Computed values

1. C5 Si4 Sn1 (Cm), neutral Si vacancy (VSi) (site 3 of 4), vs. pure elements, 30 atoms/cell: DFT-PBEsol formation energy 7.97 eV
2. alpha-cristobalite germanium dioxide (P4<sub>1</sub>2<sub>1</sub>2): MACE-MPA-0 (machine-learned potential) volume 16.1 Å³ per atom [observed: GeO2 (P42/mnm): volume 9.22 Å³/atom (diffraction)]
3. Ni2B (I4/mcm), (100) surface, 9.9 Å film: DFT (LDA) N(E) within ~0.2 eV of E<sub>F</sub> 0.710 states/eV per atom
4. rock-salt MgSe (Fm-3m), As substituting for Se, 1 in 27: DFT-PBE unit cell dimension a 5.512 Å, mean distance between the dopant and its 6 nearest neighbours 2.741 Å, lattice volume change on a per-atom basis 0.144 %
5. Cr1 Ge2 Si2 W1(010) (Amm2), 4.6 Å thick film: DFT-PBE (remark: doubtful) N(E) within ~0.2 eV of E<sub>F</sub> 0.975 states/eV per atom
6. α-GeSe (Pnma), sheet, 4 layers: HSE06@PBE calculated band gap E<sub>g</sub> 1.32 eV [observed: GeSe (Pnma): band gap 1.26 eV (nanostructure, 4 layers, diffuse reflectance)]
7. S1 Se1 Si1 (I2<sub>1</sub>2<sub>1</sub>2<sub>1</sub>): PBEsol+D3 (remark: doubtful: it relaxed to a cell whose proportions differ from the given one's by over 8%) volume 22.7 Å³ per atom
8. Sn2S3Se (Ima2): DFT-PBE unit cell dimension a 7.616 Å, b 10.65 Å, unit-cell edge length c 7.490 Å
9. Hf4 Sn1 Tl2 (Cmmm): DFT-PBE (remark: doubtful: it includes the strain energy of another functional's geometry) mixing enthalpy with respect to P6/mmm Hf<sub>4</sub>Tl<sub>3</sub> and P6/mmm Hf<sub>4</sub>Sn<sub>3</sub> -12.49 meV atom⁻¹
10. Pb2 S1 Se1 (P4mm): HSE06@PBE calculated widest band gap in the vicinity of the Fermi level 0.605 eV, calculated HOMO-LUMO energy gap ΔE<sub>HL</sub> 0.605 eV [observed: PbS0.5Se0.5 (alloy, Fm-3m): band gap 0.33 eV (300 K)]
11. Ge3STe2 (Cm): SevenNet-0 (machine-learned potential) (remark: doubtful: it relaxed to a cell whose proportions differ from the given one's by over 8%; without LO-TO splitting) highest phonon wavenumber at q = 0 (without LO–TO splitting) 240 cm^-1
12. L10 NiFe(101) (P4/mmm), 6.2 Å thick film: DFT-PBE net magnetic moment μ 1.69 μB per atom
13. K1 O3 Rb1 Sn2 (R-3m), neutral O vacancy (VO), +1% biaxial strain in the (0001) plane of the ordered structure, 28-atom supercell: DFT-PBEsol average nearest-neighbor outward relaxation at the defect site -0.212 Å, maximum host-atom displacement Δr<sub>max</sub> 0.213 Å
14. As1 In4 Sb3 (P-43m): PET-OMAD-S (machine-learned potential) bulk modulus K 43 GPa
15. Co1 Hf1 Si1, (110) film, around 8 Å in thickness, indices relative to the ordered structure's axes: r2SCAN+rVV10 E<sub>vac</sub> − E<sub>F</sub> 3.84 eV
16. C1 N1 Ti4(100) (I-4m2), 8.3 Å thick film: PET-OMat-S (machine-learned potential) surface formation energy 1.78 J m-2
17. wurtzite lithium bromide(10-10), 3.6 Å thick film: DFT-PBEsol calculated minimum direct energy gap 5.341 eV [observed: bulk LiBr (NaCl structure, Fm-3m): band gap 7.95 eV]
18. rhombohedral Bi2Se3 (R-3m), sheet, 1 layer: PBE+D3 calculated band gap E<sub>g</sub> 0.95 eV [observed: Bi2Se3 (tetradymite-type layered, R-3m): optical gap 0.52 eV (few layers, film, 6 layers, optical absorption)]
19. P2 Sr1 Zn2 (P-3m1), neutral Zn interstitial (Zn<sub>i</sub>), 30-atom supercell: DFT-PBEsol maximum host-atom displacement Δr<sub>max</sub> 0.135 Å
20. As2 Ba1 Cu2(101) (I4/mmm), 3.9 Å thick film: optB88-vdW N(E) within ~0.2 eV of E<sub>F</sub> 0.369 states/eV per atom
21. AsP (R3m): DFT (LDA) volume 17.9 Å³ per atom
22. Al1 O6 Sc1 Y2, (11-20) film, thickness ≈ 8 Å, Se substituted for the outermost O: WC ionization potential 6.74 eV
23. Cs2 F6 Nb1 (P-3m1): LAK (remark: doubtful) N(E) within ~0.4 eV of E<sub>F</sub> 0.582 states/eV per atom
24. As1 Ga4 P1 Sb2 (Pm), S on the P site (SP), substituted fraction x = 1/4: DFT (LDA) (remark: doubtful: it includes the strain energy of another functional's geometry) substitution energy 0.02 eV